Simulation summary

Within r2SCAN+rVV10, orthorhombic As2 Au1 Hg1 Na1 Sr1 [Pmma, #51] is found to have a mean atomic volume of 24 A^3/atom.
Within r2SCAN, monoclinic Cu1 In5 Sr1 [C2/c, #15] is found to have a total magnetic moment per atom of 0.0 μB/atom.
hexagonal Sr1 Tl2 [P6₃/mmc, #194] was studied in r2SCAN, where its mean atomic volume equals 31 A^3/atom. When it is measured, the volume is 30.53 Å³/atom (diffraction).
tetragonal Mg1 Mn2 Te3 [I4/mmm, #139] was studied in r2SCAN+rVV10, where its shear modulus G equals 16 GPa and its Young's modulus equals 41 GPa.
monoclinic N4 Si1 Sr2 Zn2 [P2₁/c, #14] was studied in r2SCAN, where its formation energy from the elements equals -0.7 eV atom⁻¹.
tetragonal F6 Mg1 Mn2 [P4₂/mnm, #136] was studied in r2SCAN+U, where its incompressibility equals 98 GPa.
cubic Co3 In2 Rh1 Zr2 [Pn-3m, #224] was studied in r2SCAN, where its largest atomic magnetic moment equals 1.55 Bohr magnetons, its saturation magnetisation μ_0M_s equals 0.00 T, its magnitude of the spin polarisation P at the Fermi energy equals 0.00 % and its magnetic energy difference ΔE = E_other − EFM (lowest-energy other order) equals -107 meV per magnetic atom.
The (010) surface of orthorhombic Cu2 O5 Rb3 [Cmcm, #63] was studied in r2SCAN, where its specific surface energy equals 0.1 J/m^2.
Within r2SCAN, SrRh2Se4 [P2/c] is found to have a formation energy from the elements of -1.0 eV atom⁻¹.
Within r2SCAN, monoclinic ordered In₀.₅Al₁.₅O₃ [C2/c, #15] is found to have a computed E_gap of 3.8 eV.
Within r2SCANh, InGa3N4 [Pmc21] is found to have a formation energy from the elements of -0.5 eV atom⁻¹.
Within r2SCAN, the (10-12) surface of Mn2GeC [P63/mmc] is found to have a work function Φ of 4.1 eV.